First-principles data

Q: What does AM05 give for strontium tin sulfide (SrSnS$_3$) in C2/m?
A: The mean electron effective mass is 0.75 m_e.

Q: What does r²SCAN give for the W-Pt-Ni compound WPt$_2$Ni in I$\bar{4}$m2 (at the lattice parameters of TaPt$_2$Ni)?
A: The net magnetic moment is 0.0 μB/atom.

Q: What does MVS give for the Ni-Au-Cu-Sn compound NiAu$_2$CuSn$_2$ in Immm (at 4 GPa)?
A: The density of states within about 0.2 eV of the Fermi level is 0.383 states/eV per atom.

Task: estimate the r²SCAN result for Mg$_2$Zn$_2$S$_3$Se in Cmm2.
Answer: calculated band gap 2.9 eV

As measured, SrBi2O4 (C2/m) has a = 19.301, b = 4.356, c = 6.105 Å (X-ray powder diffraction, on the paper's own axes). As measured, unstrained SrBi2O4 (C2/m) has a density of 7.392 g/cm³ (from XRD lattice parameters).
Task: estimate the r2SCAN+D3(BJ) result for strontium bismuth oxide (SrBi$_2$O$_4$) in C2/m (uniaxial [001] strain of +1%).
Answer: lattice constant a 19.25 Å, lattice constant b 4.324 Å, lattice constant c 6.097 Å, density 7.475 g/cm³, mean distance to the nearest neighbour 2.127 Å and shortest distance from Bi to its first shell of neighbours 2.009 Å

Q: What does DFT-LDA give for NaS in Cmce?
A: The calculated smallest direct gap is 1.646 eV.

Task: estimate the PBEsol+SOC result for cesium actinium fluoride (CsAcF$_4$) in P4/mmm.
Answer: calculated band gap 6.2 eV

Q: What does HSE give for tantalum nickel silicide (TaNiSi) in C2/m?
A: The density of states within about 0.2 eV of the Fermi level is 0.325 states/eV per atom.